DFT results

Within DFT (r2SCAN), cubic cesium zinc thallium germanide Cs6ZnTl6Ge6 (No. 205) is found to have a volume of 43.0 Å^3/atom.
Within DFT (r2SCAN), trigonal calcium thorium phosphide Ca2Th4P5 (No. 164) is found to have a volume of 27.4 Å^3/atom.
Within DFT (r2SCAN), Y2Ti4O11 (R-3c) is found to have a volume of 10.9 Å^3/atom.
Within hybrid DFT (HSE06), tetragonal LuVNi2SnGe (No. 115) is found to have a volume of 17.6 Å^3/atom.
bromellite (BeO) was studied in r²SCAN+rVV10, where its volume equals 6.8 Å^3/atom. In the lab, BeO (P63mc) shows a volume of 6.90 Å³/atom (diffraction).
Within DFT (r2SCAN), hexagonal magnesium aluminum boride MgAl3B8 (No. 191) (non-spin-polarized) is found to have a volume of 8.6 Å^3/atom.
orthorhombic calcium scandium oxide Ca3Sc4O8 (No. 63) was studied in DFT (r2SCAN), where its volume equals 12.0 Å^3/atom.
hexagonal aluminum titanium nitride AlTi6N4 (No. 194) was studied in DFT (r2SCAN), where its volume equals 11.6 Å^3/atom.